First-principles data

Rb4HfTe4 [I-42m, No. 121] by PBEsol -> calculated widest band gap in the vicinity of the Fermi level 2.342 eV, calculated energy gap between occupied and unoccupied states 2.342 eV
Ni6CuIn5 [P-6m2], Cd substituting for In (site 2 of 4), 1 in 15 by LDA (remark: doubtful: it includes the strain energy of another functional's geometry) -> substitution energy E_sub 0.45 eV
CdHgSSe [Pmn21] by LDA -> mean atomic volume 26.1 Å3/atom
β-NaN3, C replacing N (CN) (4-fold site), substituted fraction x = 1/39 by AM05 -> total magnetization of the cell 1 μB, maximum spin magnetic moment on a single atom 0.366 μB
CrRh2Se4 [P-1], Ir substituting for Rh, 1 in 8 by PBEsol -> substitution energy E_sub 0.63 eV
Hf2Zr3CrN6 [P-3m1], Mo substituting for Hf, 1 in 6 by HSE12s (remark: doubtful) -> total magnetization of the cell 8.001 μB
PbCdZn6Se8 [P-42m, No. 111], neutral missing Se atom (VSe) (4-fold site), 32-atom simulation cell by r2SCAN -> average outward displacement of the defect's nearest neighbors -0.168 Å, maximum displacement of a host atom from its unrelaxed position 1.098 Å
ordered In0.5Ga0.5S0.25Se0.75 [Pm, No. 6], sheet, 2 layers thick by PBEsol+D3(BJ) -> calculated direct gap E_g,dir 1.259 eV
Cd4Hg3Te7 [C2], V substituting for Cd (site 3 of 4), 1 in 8 by PBEsol -> substitution energy E_sub 1.62 eV
MnTa2F12 [P-1, No. 2], sheet, layer count 1 by rVV10 -> electron affinity 4.55 eV
BaPdGeSi2 [I4mm, No. 107] by rev-vdW-DF2 -> lowest Γ-point phonon frequency excluding acoustic modes (imaginary reported as negative) 109.0 1/cm
Ge5Si7 [P2] by HSE06 -> calculated widest band gap in the vicinity of the Fermi level 1.083 eV, calculated energy gap between occupied and unoccupied states 1.083 eV
Sc2InN3(001) [Cmcm, No. 63], d_slab = 9.1 Å by r2SCAN+D3(BJ)-ATM -> VBM depth below vacuum 4.23 eV
FeAlSi [I4mm], neutral Fe vacancy, 27-atom cell by LDA -> electronic density of states near the Fermi level (within about 0.4 eV) 0.465 states/eV per atom, spin polarization around the Fermi energy -7.72 %, total magnetization of the cell 5.384 μB, maximum spin magnetic moment on a single atom 0.847 μB
MgTiTa [P4/nmm, No. 129], W replacing Ta (WTa), substituted fraction x = 1/8 by r2SCAN+SOC (remark: doubtful: it includes the strain energy of another functional's geometry) -> substitution energy E_sub -0.12 eV
RbMnVBr6 [P312, No. 149] by PBEsol -> electronic density of states near the Fermi level (within about 0.2 eV) 0.764 states/eV per atom, spin polarization around the Fermi energy 100 %, shear modulus (VRH average) 6.94 GPa, isotropic Young's modulus in the Voigt–Reuss–Hill (VRH) scheme 18.18 GPa, elastic stiffness c11 33.92 GPa, elastic stiffness c12 13.87 GPa
CeSi [Pnma, No. 62] by PBEsol -> unit-cell parameter a 8.108 Å, b 3.835 Å, unit-cell parameter c 5.728 Å, ρ_calc 6.274 g/cm^3, ⟨d_NN⟩ 2.721 Å, closest atom–atom distance 2.452 Å; vs expt.: a = 8.301, b = 3.966, c = 5.965 Å (295 K, neutron powder diffraction, on the paper's own axes), density = 5.694 g/cm³ (X-ray)
VPtB(100) [Cmcm, No. 63], d_slab = 9.3 Å by HSE06 -> calculated band gap E_g 0.00 eV
VW4Si3 [I4/mcm], (101) surface, 8.6 Å film by r2SCAN -> electronic density of states near the Fermi level (within about 0.2 eV) 0.671 states/eV per atom
Au7Ag5(010) [C2/m, No. 12], d_slab = 8.6 Å by HSE06 -> WF 4.60 eV
ScTaO4 [P2/m, No. 10], sheet, 3 layers thick by r2SCAN -> VBM depth below vacuum 8.34 eV
LaRhSn2(001) [Cmcm, No. 63], d_slab = 9.2 Å by PBEsol -> electronic density of states near the Fermi level (within about 0.2 eV) 0.715 states/eV per atom
MgCd3Zn2O6 [Pm], neutral O vacancy (site 3 of 6), 24-atom cell, from the pure elements by r2SCAN -> formation energy E_f 2.83 eV
Na3Sr3Sb2Bi(10-10) [P-62m, No. 189], d_slab = 14.2 Å by r2SCAN+D4 -> electron affinity 2.11 eV
Ru4Rh5 [I4/mmm, No. 139], Pd replacing Rh (PdRh) (next to 8 Rh and 4 Ru), substituted fraction x = 1/15 by SOGGA (remark: doubtful: it includes the strain energy of another functional's geometry) -> substitution energy E_sub 0.20 eV
Zr2Ir2NiCuAl2 [P-4m2] by HSE06 -> bulk modulus 185 GPa
CdSnAsSb(010) [Cc, No. 9], d_slab = 17.9 Å by r2SCAN -> ⟨d_NN⟩ 2.674 Å, extent of the slab's atomic coordinates along the surface normal 16.52 Å, closest atom–atom distance 2.521 Å
Zn4SnGeO8 [C2/m], neutral O vacancy (next to 1 Sn and 3 Zn), 28-atom cell, from the pure elements by HSE06 -> formation energy E_f 3.79 eV
Ca3Al2O6 [I4/mmm, No. 139] by SevenNet-0+D3(BJ) (machine-learned potential) -> elastic stiffness c44 70.44 GPa, ν_VRH 0.277
GdVO4(100) [I41/amd, No. 141], d_slab = 7.2 Å by HSE06 -> maximum spin magnetic moment on a single atom 6.927 μB
La2Rh4AuAs3 [P-4m2, No. 115], neutral missing Rh atom (VRh) (site 3 of 3), 30-atom simulation cell by HISS -> electronic density of states near the Fermi level (within about 0.4 eV) 0.348 states/eV per atom
Sn3Ge5Si4 [Pm, No. 6] by LAK -> enthalpy of formation 0.12 eV atom⁻¹